DFT results

With r²SCAN, we obtain for orthorhombic BeZn$_{2}$S$_{3}$ (space group Imm2) an average volume per atom of 17.7 Å^3/atom.

With PET-MAD-S 1.6 (machine-learned potential), we obtain for tetragonal ordered Mg$_{0.5}$Cd$_{0.5}$Te (space group P$\bar{4}$m2) (under 1.5 GPa pressure) an average volume per atom of 33.1 Å^3/atom.

With PBEsol, we obtain for monoclinic Cd$_{3}$SbBr$_{3}$ (space group Pm) an average volume per atom of 36.8 Å^3/atom.

Calculations on trigonal HfSnS$_{2}$Te$_{2}$ (space group P3m1) (uniaxial strain ε = +3% along [11$\bar{2}$0]) with rev-vdW-DF2 yield an average volume per atom of 28.0 Å^3/atom.

With PBEsol, we obtain for orthorhombic ordered In$_{0.25}$Ga$_{0.5}$Al$_{0.25}$As (space group Pmm2) (+1.6% isotropic strain within the (001) plane) an average volume per atom of 24.4 Å^3/atom.

With PBEsol, we obtain for orthorhombic ZrIr$_{2}$In (space group Pmmm) an average volume per atom of 16.9 Å^3/atom.

With PBEsol, we obtain for trigonal ordered In$_{0.25}$Al$_{0.75}$N (space group P3m1) an average volume per atom of 11.6 Å^3/atom.

Calculations on monoclinic CsHgBrICl (space group P2$_{1}$/m) with PET-MAD-S 1.6 (machine-learned potential) yield an average volume per atom of 43.2 Å^3/atom.

With PBEsol, we obtain for tetragonal ordered Mg$_{1.5}$Cd$_{1.5}$Pt$_{2}$Au (space group I4/mmm) an average volume per atom of 16.6 Å^3/atom.

With HSE06+D3, we obtain for rhombohedral H$_{6}$O$_{2}$ICl (space group R3m) (-2% isotropic strain within the (0001) plane) an average volume per atom of 14.4 Å^3/atom.

Calculations on tetragonal CdIn$_{2}$S$_{4}$ (space group I4/m) with HSE06 yield an average volume per atom of 26.8 Å^3/atom. In experiments on CdIn2S4 (Fd-3m), the volume is 22.48 Å³/atom (diffraction).

Calculations on orthorhombic CuAlSeTe (space group I2$_{1}$2$_{1}$2$_{1}$) with PET-OMat-S (machine-learned potential) yield an average volume per atom of 25.0 Å^3/atom.

Calculations on cubic MgHfPd$_{2}$ (space group Fm$\bar{3}$m) with HSE06 yield an average volume per atom of 17.1 Å^3/atom.

Calculations on monoclinic AgGeSiP$_{3}$ (space group Cm) with PBEsol yield an average volume per atom of 19.8 Å^3/atom.

Calculations on monoclinic ordered Cd$_{1.5}$Zn$_{1.5}$OTe$_{2}$ (space group Cm) with PBEsol yield an average volume per atom of 24.9 Å^3/atom.

Calculations on trigonal ordered CdPbSe$_{0.5}$Te$_{1.5}$ (space group P3m1) with PBEsol yield an average volume per atom of 37.8 Å^3/atom.